## Bi1 Mg1 Na1 (F-43m)
AM05 results
remark: without LO-TO splitting
highest optical phonon frequency at Γ: 188 1/cm

## HfS (I41md), -3% biaxial strain in the (001) plane, other dimensions held
BEEF-vdW results
remark: without LO-TO splitting
highest optical phonon frequency at Γ: 378 1/cm

## Sn1 Ti1 Zn2 (P4/mmm)
LDA results
remark: without LO-TO splitting
highest optical phonon frequency at Γ: 285 1/cm

## NbWAu2 (Pmmm)
PBEsol results
remark: without LO-TO splitting
highest optical phonon frequency at Γ: 198 1/cm

## Al1 Fe3 (Fm-3m)
MACE-MPA-0 (machine-learned potential) results
remark: without LO-TO splitting
highest optical phonon frequency at Γ: 330 1/cm

## MgZn2As2 (P-3m1)
r2SCAN results
remark: without LO-TO splitting
highest optical phonon frequency at Γ: 240 1/cm

## As2 Ga3 Li1 Te2 (P-4m2)
r2SCAN results
remark: without LO-TO splitting
highest optical phonon frequency at Γ: 368 1/cm

## Ge1 Mo1 Y1 (P4/nmm)
PBEsol results
remark: without LO-TO splitting
highest optical phonon frequency at Γ: 254 1/cm

## Ga3AlBP5 (R3m), -0.75% uniaxial strain along [11-20]
PBEsol results
remark: without LO-TO splitting
highest optical phonon frequency at Γ: 703 1/cm

## L12 Ni3Ge, -0.8% uniaxial strain along [111]
r2SCAN results
remark: without LO-TO splitting
highest optical phonon frequency at Γ: 301 1/cm

## Ba1 Co2 Sb2 (I4/mmm), on the lattice of BaRh2Sb2
HSE06 results
remark: doubtful: the run may have ended in a false, metastable or unconverged electronic or spin state; without LO-TO splitting
highest optical phonon frequency at Γ: 254 1/cm

## ScIn2GaO6 (P-6m2)
PET-OMat-S (machine-learned potential) results
remark: without LO-TO splitting
highest optical phonon frequency at Γ: 626 1/cm

## Sc2Sn (I4/mmm)
HISS results
remark: without LO-TO splitting
highest optical phonon frequency at Γ: 227 1/cm

## PbZnTe2 (P-4m2)
HSE06 results
remark: without LO-TO splitting
highest optical phonon frequency at Γ: 172 1/cm

## HfS2 (R-3m), at 1.5 GPa
rev-vdW-DF2 results
remark: without LO-TO splitting
highest optical phonon frequency at Γ: 334 1/cm
lab value: HfS2 (P-3m1) at ambient pressure: highest zone-centre phonon = 336 cm⁻¹ (single crystal, Raman scattering)

## Ge8 Si1 Sn3 (P3m1)
MACE-MPA-0 (machine-learned potential) results
remark: without LO-TO splitting
highest optical phonon frequency at Γ: 314 1/cm

## sphalerite (ZnS), +1.6% biaxial strain in the (110) plane, other dimensions held
PBEsol results
remark: without LO-TO splitting
highest optical phonon frequency at Γ: 265 1/cm
lab value: unstrained ZnS (F-43m): highest zone-centre phonon = 276.9 cm⁻¹ (inelastic neutron scattering at room temperature)

## Br6 Cs1 Li1 Rb1 Rh1 (P3m1), +3% biaxial strain in the (11-20) plane
r2SCAN results
remark: without LO-TO splitting
highest optical phonon frequency at Γ: 267 1/cm

## Ag2B (Pnnm)
PBEsol results
remark: doubtful: it relaxed to a cell whose proportions differ from the given one's by over 8%; without LO-TO splitting
highest optical phonon frequency at Γ: 470 1/cm

## Ru1 Ti1 V2 (F-43m), at 9 GPa
r2SCAN results
remark: without LO-TO splitting
highest optical phonon frequency at Γ: 303 1/cm

## sphalerite-type CdSe, -1.6% uniaxial strain along [111]
r2SCAN results
remark: without LO-TO splitting
highest optical phonon frequency at Γ: 166 1/cm
lab value: unstrained CdSe (zincblende, F-43m): zone-centre TO phonon = 169 cm⁻¹ (300 K)

## B3 Ga1 P4 (P3m1)
LDA results
remark: without LO-TO splitting
highest optical phonon frequency at Γ: 763 1/cm

## Ag3 Si2 (R-3m)
HSE06 results
remark: without LO-TO splitting
highest optical phonon frequency at Γ: 261 1/cm

## K2 Na1 O8 V1 (I-42m)
r2SCAN results
remark: without LO-TO splitting
highest optical phonon frequency at Γ: 958 1/cm

## Al2 Ga1 N4 Sc1 (P4mm), at 2 GPa
PBEsol results
remark: without LO-TO splitting
highest optical phonon frequency at Γ: 749 1/cm

## Nb4Cu (Fmmm)
r2SCAN results
remark: without LO-TO splitting
highest optical phonon frequency at Γ: 222 1/cm

## As3 Cs1 Mg1 Zn3 (Pmm2)
MACE-MPA-0 (machine-learned potential) results
remark: without LO-TO splitting
highest optical phonon frequency at Γ: 278 1/cm

## Ni1 O2 Pd1 (R-3m), +1% biaxial strain in the (0001) plane
PBEsol results
remark: without LO-TO splitting
highest optical phonon frequency at Γ: 624 1/cm

## Br2 Cl4 Mo1 Rb2 (I4/mmm), on the lattice of Cs2MoCl4Br2
PET-OMat-S (machine-learned potential) results
remark: without LO-TO splitting
highest optical phonon frequency at Γ: 295 1/cm

## Ba4Ge3O10 (I4/mmm), +0.75% uniaxial strain along [110]
HSE06 results
remark: without LO-TO splitting
highest optical phonon frequency at Γ: 630 1/cm

## NiAs-type PtSn (P6_3/mmc), +1.5% biaxial strain in the (0001) plane, other dimensions held
PBEsol results
remark: without LO-TO splitting
highest optical phonon frequency at Γ: 185 1/cm

## Al1 Co3 Pt2 (P2/m), on the lattice of FeCo3Pt2
PET-OMat-S (machine-learned potential) results
remark: without LO-TO splitting
highest optical phonon frequency at Γ: 342 1/cm